{"formula": "YIn3", "sg": "Pm-3m", "case": "at 10 GPa", "xc": "PBEsol", "lattice parameter a [Å]": 4.378, "density [g/cm³]": 8.574, "mean nearest-neighbour (NN) spacing [Å]": 3.096, "mean In-site bond distance (CN = 12) [Å]": 3.096, "experimental value": "YIn3 (Pm-3m) at ambient pressure: a = 4.593 Å"}
{"formula": "trigonal ordered AlP0.5As0.5", "sg": "P3m1", "xc": "GFN1-xTB (tight binding)", "GH [GPa]": 32.82, "Young's modulus (Voigt–Reuss–Hill average) [GPa]": 84.96, "C11 [GPa]": 121.0, "C12 [GPa]": 47.49, "C13 [GPa]": 38.55, "C33 [GPa]": 128.5}
{"formula": "monoclinic Li1 Mo1 O8 P2", "sg": "P2_1/c", "case": "-3% uniaxial strain along [100]", "xc": "LDA", "theoretical energy band gap [eV]": 0.00}
{"formula": "tetragonal Bi2 Ge1 S2 Te2", "sg": "I-4m2", "xc": "PBEsol", "mean atomic volume [Å3/atom]": 29.0}
{"formula": "triclinic Ge1 O8 Si2 Sn1", "sg": "P1", "case": "-0.8% uniaxial strain along [001]", "xc": "PBE+D3(BJ)", "theoretical smallest direct gap [eV]": 2.989}
{"formula": "Ag4VMn3O8", "sg": "P2/m", "xc": "PBE+U", "highest spin magnetic moment among all atomic sites [Bohr magnetons]": 3.960}
{"formula": "Cd5SeTe4", "sg": "I4/mmm", "xc": "rev-vdW-DF2", "C33 [GPa]": 89.18, "C44 [GPa]": 17.74, "ν (Hill average)": 0.309, "polycrystalline longitudinal sound velocity [km/s]": 3.430, "shear sound speed (polycrystalline) [km/s]": 1.804, "Debye temperature from elastic constants [K]": 198.3}
{"formula": "tetragonal Hf2 N5 W3", "sg": "I4/mmm", "xc": "PBEsol", "ΔEf [eV atom⁻¹]": -0.78}